Computed values

formula & space group & theory & remark & volume [Å³/atom] & experiment \\
\hline
Mg2La3Au3Sn & Amm2 & DFT (r2SCAN) & - & 25 & - \\
NbRuGe & P-6m2 & r²SCAN+D3(BJ)+SOC & - & 15 & - \\
Ag7AuAl6 & Amm2 & EAM (force field) & - & 17 & - \\
Pt2AgSe3 & P-3m1 & DFT (PBEsol) & - & 20 & - \\
Cu2ZnSiS2Se2 & P1 & DFT (PBEsol) & doubtful: it relaxed to a cell whose proportions differ from the given one's by over 8% & 19 & - \\
wolframite-type InVO4 & - & DFT (PBEsol) & - & 11 & InVO4 (Cmcm): volume 13.53 Å³/atom (diffraction) \\
RbKC2O2 & Cmcm & SevenNet-0 (machine-learned potential) & - & 22 & - \\
Cu4Cd2Si2Te5S3 & P1 & DFT (PBEsol) & - & 24 & - \\
Pt5Cu & C2/m & SevenNet-l3i5 (machine-learned potential) & - & 15 & - \\
LaYInGa & F-43m & DFT (PBEsol) & - & 26 & - \\
CaIn3Bi2 & C2/c & DFT (r2SCAN) & - & 29 & - \\
Sr4SeSI4 & C2/m & rev-vdW-DF2 & - & 38 & - \\
ZrSe5 & Cmcm & PET-OMAD-S+D3(BJ) (machine-learned potential) & - & 24 & - \\
Pd3Te3Se & Cm & r²SCAN+D3(BJ) & - & 22 & - \\
Pt2Se3S & P2/m & HSE06+D3 & - & 21 & - \\
CoPS & Pmn21 & MACE-MPA-0 (machine-learned potential) & - & 14 & - \\
Co4CuPt3Ni6 & P1 & DFT (r2SCAN) & - & 12 & - \\
In2Sb4O8BrCl & I4/mmm & DFT (r2SCAN) & - & 15 & - \\
YScSe2 & Cm & MACE-MPA-0 (machine-learned potential) & - & 23 & - \\
HfZrIr4 & F-43m & DFT (PBEsol) & - & 16 & - \\
SnS & P21/m & DFT-LDA & - & 23 & SnS (Pnma): volume 24.54 Å³/atom (diffraction) \\
Y4Co2Ni6SiGe7 & I-42m & PET-OMat-S (machine-learned potential) & - & 16 & - \\
LiScSi2O6 & C2/c & DFT (r2SCAN) & - & 11 & volume 11.02 Å³/atom (diffraction) \\
Ta5Nb3Si6 & Amm2 & DFT (PBEsol) & - & 16 & - \\
Ir3Al4 & R-3m & PET-MAD-S 1.6 (machine-learned potential) & - & 15 & - \\
TiMoPd & P4/nmm & hybrid DFT (HSE06) & - & 15 & - \\
Au4Ag3Al & P4/mmm & DFT (PBEsol) & - & 17 & - \\
Ba4In2Te5Se3 & P1 & DFT (r2SCAN) & - & 36 & - \\
Y2CoNiSn & Pm & DFT (PBEsol) & - & 19 & - \\
Pd2NiIn3 & P4/mmm & MACE-MPA-0 (machine-learned potential) & - & 17 & - \\
Y4GeBiTe2 & P2/m & DFT (PBEsol) & - & 28 & - \\
InSb & P42/mnm & DFT (r2SCAN) & - & 37 & InSb (F-43m): volume 33.85 Å³/atom (diffraction) \\